Simulation summary

C24H14N2O2S2 (P2_1/c, monoclinic)
functional: r2SCAN+D3(BJ)
remark: doubtful
hole mass (harmonic mean over directions): 3.097 m_e

C8H8Br4 (P2_1/c, monoclinic), at 1 GPa
functional: r2SCAN+SOC
hole mass (harmonic mean over directions): 1.376 m_e

CrFCl2 (Immm, orthorhombic), biaxial ε∥ = +2%, (001) plane
functional: TASK
hole mass (harmonic mean over directions): 2.099 m_e
largest spin moment on one atom: 2.941 μB

FeTeCl7 (P1, triclinic), at 4 GPa
functional: r2SCAN+D3(BJ)
remark: doubtful
hole mass (harmonic mean over directions): 1.732 m_e

NiAs-type MgTe (P6_3/mmc, hexagonal)
functional: MN12-L
hole mass (harmonic mean over directions): 0.410 m_e

calcite-type NiCO3, +2% axial strain in the [1-100] direction
functional: r2SCAN
remark: not the ground state
hole mass (harmonic mean over directions): 1.658 m_e
largest spin moment on one atom: 1.707 μB
energy relative to the unstrained cell: 2.537 meV/atom
uniaxial stress, positive in tension: 4.781 GPa
lab value: NiCO3 (R-3c): ordered moment = 1.9 μB (for Ni, at 4.5 K, by neutron diffraction, on a powder)

CdB2O4 (I4/m, tetragonal)
functional: r2SCAN
hole mass (harmonic mean over directions): 1.502 m_e

C22H10Cl4N2 (P-1, triclinic), at 2 GPa
functional: HSE06+D3(BJ)
remark: doubtful
hole mass (harmonic mean over directions): 1.802 m_e

NaIn3As2Se2 (P-4m2)
functional: r2SCAN
hole mass (harmonic mean over directions): 0.244 m_e

ScInPbCl6 (P312, trigonal)
functional: PBEsol
remark: doubtful
hole mass (harmonic mean over directions): 1.663 m_e

PtN2 (Pa-3), +0.5% uniaxial strain along [001]
functional: mTASK
remark: doubtful
hole mass (harmonic mean over directions): 0.239 m_e

BaBiSbB2O7 (R3, rhombohedral)
functional: PBEsol
hole mass (harmonic mean over directions): 1.186 m_e

AuBiO2 (P6_3/mmc, hexagonal)
functional: LDA+U
hole mass (harmonic mean over directions): 1.429 m_e

ordered ZnS0.5Se0.5 (Cm, monoclinic), -0.5% axial strain in the [100] direction
functional: r2SCAN
hole mass (harmonic mean over directions): 0.402 m_e
energy relative to the unstrained cell: 0.165 meV/atom
uniaxial stress, positive in tension: -0.451 GPa

MnLi2SiTe4 (I-42m, tetragonal), at the lattice parameters of MgLi2SiTe4
functional: PBEsol
hole mass (harmonic mean over directions): 0.424 m_e
shear modulus (Hill average): 10.30 GPa
Young's modulus (Hill average): 27.39 GPa
elastic constant C11: 40.60 GPa
elastic constant C12: 25.96 GPa
elastic constant C13: 19.93 GPa

Mg2SiS4 (P-3m1, trigonal), +1% axial strain in the [11-20] direction
functional: r2SCAN
hole mass (harmonic mean over directions): 2.200 m_e
energy relative to the unstrained cell: 0.352 meV/atom
uniaxial stress, positive in tension: 0.605 GPa

Mo4SeTe7 (Pm)
functional: vdW-DF-cx
hole mass (harmonic mean over directions): 1.678 m_e

In2AlP2As (P3m1, trigonal), biaxial ε∥ = -0.8%, (0001) plane
functional: LAK
hole mass (harmonic mean over directions): 0.274 m_e

MgGe2O5 (P-1)
functional: PBEsol
hole mass (harmonic mean over directions): 2.736 m_e

pseudobrookite-type Al2TiO5
functional: vdW-DF-C09
hole mass (harmonic mean over directions): 1.039 m_e

MgZn2Cl6 (C2/m, monoclinic)
functional: vdW-DF-cx
remark: doubtful
hole mass (harmonic mean over directions): 1.486 m_e

C9H5N (P-1), at 1.5 GPa
functional: rVV10
hole mass (harmonic mean over directions): 2.450 m_e

Au3VS3Te (R3m, rhombohedral)
functional: PBEsol
hole mass (harmonic mean over directions): 0.484 m_e
shear modulus (Hill average): 18.27 GPa
Young's modulus (Hill average): 47.33 GPa
elastic constant C11: 67.14 GPa
elastic constant C12: 27.95 GPa

C6H4BClF3NO2 (C2/c, monoclinic)
functional: r2SCAN+D3(BJ)-ATM
hole mass (harmonic mean over directions): 6.554 m_e

HCl (Pnma, orthorhombic), at 3 GPa
functional: LDA
hole mass (harmonic mean over directions): 0.953 m_e

Zr5SnN8 (F-43m, cubic)
functional: MVS
remark: doubtful
hole mass (harmonic mean over directions): 0.693 m_e

Li7TaO6 (R3, rhombohedral), under biaxial strain of +1% in the (10-10) plane, other dimensions fixed
functional: r2SCAN
hole mass (harmonic mean over directions): 1.226 m_e
energy relative to the unstrained cell: 0.957 meV/atom
mean in-plane stress, positive in tension: 2.551 GPa

3R-MoS2
functional: non-SCC DFTB+LJ (tight binding)
hole mass (harmonic mean over directions): 0.740 m_e
lab value: MoS2 (2H, P63/mmc): hole mass = 0.8 m_e (in the basal plane, 20 K, ARPES)

SrZn2O3 (Immm, orthorhombic)
functional: WC
hole mass (harmonic mean over directions): 1.015 m_e

CuMgAlSe3 (Cm, monoclinic)
functional: AM05
remark: doubtful
hole mass (harmonic mean over directions): 0.886 m_e

ordered Ga0.6Al0.4As (I-4m2, tetragonal)
functional: TPSS
hole mass (harmonic mean over directions): 0.150 m_e

CsRb3Pd2H8 (P-4, tetragonal), at 2 GPa
functional: r2SCAN
remark: doubtful
hole mass (harmonic mean over directions): 8.039 m_e